{"formula": "Cs₂RbMg₃H₉", "sg": "No. 166", "case": "uniaxial strain ε = -3% along [112̄0]", "xc": "WC", "mean atomic volume [Å³ per atom]": 15.5}
{"formula": "Na₃Ta₂NbO₉", "sg": "No. 65", "xc": "DFT (PBEsol)", "mean atomic volume [Å³ per atom]": 12.3}
{"formula": "CsRbK2BeAs2", "sg": "R3m", "xc": "DFT (PBEsol)", "mean atomic volume [Å³ per atom]": 36.8}
{"formula": "B2 ScRu", "expt.": "volume 16.43 Å³/atom (diffraction)", "xc": "PET-OMAD-S (machine-learned potential)", "mean atomic volume [Å³ per atom]": 15.8}
{"formula": "NiCu4", "sg": "I4/m", "xc": "r2SCAN meta-GGA", "mean atomic volume [Å³ per atom]": 11.2}
{"formula": "HfSn₂S₄Se₂", "sg": "No. 8", "case": "under biaxial strain of +1.2% in the (001) plane", "xc": "HSE06+D3(BJ)", "mean atomic volume [Å³ per atom]": 23.1}
{"formula": "27R-carborundum", "sg": "No. 160", "case": "uniaxial strain ε = +1% along [0001]", "expt.": "unstrained SiC (27-layer polytype, R3m): volume 10.34 Å³/atom (diffraction)", "xc": "DFT (PBEsol)", "mean atomic volume [Å³ per atom]": 10.4}
{"formula": "BaSeO₃ (barium selenite)", "sg": "No. 11", "xc": "vdW-DF2", "mean atomic volume [Å³ per atom]": 19.1}
{"formula": "CsBaSrO₆I", "sg": "No. 146", "xc": "DFT (PBEsol)", "remark": "doubtful", "mean atomic volume [Å³ per atom]": 18.5}
{"formula": "Mg2Pb2SnS5", "sg": "R3m", "xc": "PET-MAD-S 1.6 (machine-learned potential)", "mean atomic volume [Å³ per atom]": 22.6}
{"formula": "Zn₂Ga", "sg": "No. 164", "xc": "DFT (PBEsol)", "mean atomic volume [Å³ per atom]": 15.2}
{"formula": "TiRuNiAl", "sg": "No. 99", "xc": "TPSS", "mean atomic volume [Å³ per atom]": 13.3}
{"formula": "SnFBr", "sg": "No. 12", "case": "pressurized to 6 GPa", "xc": "r²SCAN+rVV10", "mean atomic volume [Å³ per atom]": 19.2}
{"formula": "ordered Zn₀.₂₅Hg₀.₇₅Se", "sg": "No. 160", "xc": "MACE-MPA-0 (machine-learned potential)", "mean atomic volume [Å³ per atom]": 29.1}
{"formula": "D019 WCo₃", "case": "uniaxial strain ε = -3% along [0001]", "expt.": "unstrained WCo3 (P63/mmc): volume 11.69 Å³/atom (diffraction)", "xc": "BEEF-vdW", "mean atomic volume [Å³ per atom]": 11.5}
{"formula": "CsGeSbI₆", "sg": "No. 149", "xc": "r2SCAN meta-GGA", "mean atomic volume [Å³ per atom]": 50.7}